Computed values

DFT-PBEsol gives monoclinic SnS (P2$_{1}$/m) an atomic volume of 23 A^3/atom. In the lab, SnS (Pnma) shows a volume of 24.54 Å³/atom (diffraction). DFT-r2SCAN predicts that tetragonal InN (P4$_{2}$/mnm) (-1.5% biaxial strain in the (001) plane) has an atomic volume of 16 A^3/atom. As measured, unstrained InN (P63mc) has a volume of 15.39 Å³/atom (diffraction). SevenNet-0 (machine-learned potential) predicts that orthorhombic Fe$_{2}$CoNiGe$_{8}$ (Immm) (-0.8% biaxial strain in the (010) plane) has an atomic volume of 17 A^3/atom. DFT (LDA) predicts that trigonal CsAlAsH (P3m1) (+2.4% biaxial strain in the (0001) plane) has an atomic volume of 24 A^3/atom. PET-OMat-S (machine-learned potential) gives rhombohedral ordered Cd$_{0.5}$Zn$_{0.5}$Te (R3m) (-3% biaxial strain in the (0001) plane) an atomic volume of 32 A^3/atom. DFT-PBEsol predicts that PdRh3Ni4As2P2 (Pmm2) has an atomic volume of 12 A^3/atom. SevenNet-l3i5 (machine-learned potential) predicts that orthorhombic Ta$_{3}$WAl$_{12}$ (Immm) (+1% biaxial strain in the (001) plane) has an atomic volume of 16 A^3/atom. DFT-r2SCAN gives monoclinic Pb$_{2}$P$_{3}$O$_{10}$ (Cm) an atomic volume of 13 A^3/atom. PET-MAD-S 1.6 (machine-learned potential) gives cubic Rb$_{2}$AgBiF$_{6}$ (Fm-3m) an atomic volume of 20 A^3/atom. DFT-HSE06 gives K4AuCuAsP (Cm) an atomic volume of 28 A^3/atom. r2SCAN+D3(BJ) predicts that orthorhombic C$_{2}$H$_{6}$IAs (Pbca) has an atomic volume of 14 A^3/atom. r2SCAN+D3(BJ) gives trigonal HgInTeI (P3m1) an atomic volume of 37 A^3/atom.